Computed values

AgCu2Sb in F-43m, at 2 GPa by GGA-PBEsol => cell volume per atom 15.9 A^3/atom
Si2CGe in Cm, +1.2% uniaxial deformation along [100] by GFN1-xTB (tight binding) => cell volume per atom 16.5 A^3/atom
Sn3SSe2 in P-3m1 by CHGNet 0.3.0 (machine-learned potential) => cell volume per atom 26.8 A^3/atom
tantalum pentoxide (Ta2O5) in Cmmm, biaxial ε_∥ = -1%, (100) plane by RPBE => cell volume per atom 14.1 A^3/atom [lab value: unstrained Ta2O5 (Pmmm): volume 12.73 Å³/atom (diffraction)]
P2OTe2 in P4/nmm by MACE-MPA-0 (machine-learned potential) => cell volume per atom 21.0 A^3/atom
GeC7 in P-43m by GFN1-xTB (tight binding) => cell volume per atom 7.1 A^3/atom
rubidium hexafluorosilicate (Rb2SiF6) in Fm-3m by PBEsol+D3 => cell volume per atom 15.5 A^3/atom
SnGeSe4 in P2/m, +2% uniaxial strain along [001] by DFT-LDA => cell volume per atom 23.0 A^3/atom
fcc copper, +0.8% uniaxial deformation along [111] by EAM (force field) => cell volume per atom 11.9 A^3/atom [lab value: unstrained Cu (Fm-3m): volume 11.79 Å³/atom (293 K, diffraction)]
B2 WMo in Pm-3m by DFT-LDA => cell volume per atom 15.3 A^3/atom
In2GaAl2N5 in R3m by PET-OMAD-S+D3(BJ) (machine-learned potential) => cell volume per atom 12.4 A^3/atom
ZrCo6Ge6 in P6/mmm, biaxial ε_∥ = -1.5%, (0001) plane by GGA-PBE => cell volume per atom 13.0 A^3/atom [lab value: unstrained ZrCo6Ge6 (P6/mmm): volume 13.32 Å³/atom (diffraction)]
MgCdHgSe3 in P3m1 by revPBE => cell volume per atom 30.1 A^3/atom
Cu2AgSn in Fm-3m, biaxial ε_∥ = +0.75%, (001) plane by r2SCAN meta-GGA => cell volume per atom 15.7 A^3/atom
ZrTiS4 in P21212 by GGA-PBE => cell volume per atom 21.1 A^3/atom
Mg2Zn3O5 in R3m, biaxial ε_∥ = +0.8%, (0001) plane by GGA-PBEsol => cell volume per atom 11.9 A^3/atom
TiPtSi2 in Pmmm, -3.6% uniaxial strain along [010] by PET-OMat-S (machine-learned potential) => cell volume per atom 15.0 A^3/atom
Sn3Ge4Se4Te3 in R3m, biaxial ε_∥ = +0.8%, (0001) plane by SevenNet-0 (machine-learned potential) => cell volume per atom 28.2 A^3/atom
CeNiGa in P-62m by DFT-LDA => cell volume per atom 16.9 A^3/atom
NbCo6Ge3Si3 in P6mm by PET-OMat-S (machine-learned potential) => cell volume per atom 12.5 A^3/atom
RuPdNiSi6 in P3m1 by MACE-MPA-0 (machine-learned potential) => cell volume per atom 15.0 A^3/atom
TaWCN in P31m by PET-OMAD-S (machine-learned potential) => cell volume per atom 10.5 A^3/atom
Co4HfZrSi4 in C2/m, +1.5% uniaxial deformation along [001] by GGA-PBE => cell volume per atom 13.6 A^3/atom
MoSi2C3 in Imm2 by SevenNet-l3i5 (machine-learned potential) => cell volume per atom 11.2 A^3/atom
Lu2ScInN4 in I-4m2 by GGA-PBE => cell volume per atom 13.1 A^3/atom
HfSSe in R3m by r2SCAN meta-GGA => cell volume per atom 24.4 A^3/atom
Cd4SeS3 in Pm-3m by GGA-PBE => cell volume per atom 21.6 A^3/atom
LaPd5 in P6/mmm, -3% biaxial strain in the (0001) plane by r2SCAN meta-GGA => cell volume per atom 17.8 A^3/atom [lab value: unstrained LaPd5 (P6/mmm): volume 17.97 Å³/atom (diffraction)]
Mg3Sb2P4 in P-43m by MACE-MPA-0 (machine-learned potential) => cell volume per atom 25.5 A^3/atom
Cd3GaN in Pm-3m by GGA-PBEsol => cell volume per atom 19.0 A^3/atom
VTeF2 in P4/mmm by WC (remark: not the ground state) => cell volume per atom 19.3 A^3/atom
Ge3Si3N8 in Pm by MACE-MPA-0 (machine-learned potential) => cell volume per atom 11.6 A^3/atom